DFT results

orthorhombic AlTaO4 (aluminum tantalate) (No. 36) (pressurized to 5 GPa) was studied in MACE-MPA-0 (machine-learned potential), where its volume equals 11.8 Å³/atom. Measurements on AlTaO4 (C2/m) at ambient pressure find a volume of 11.73 Å³/atom (diffraction).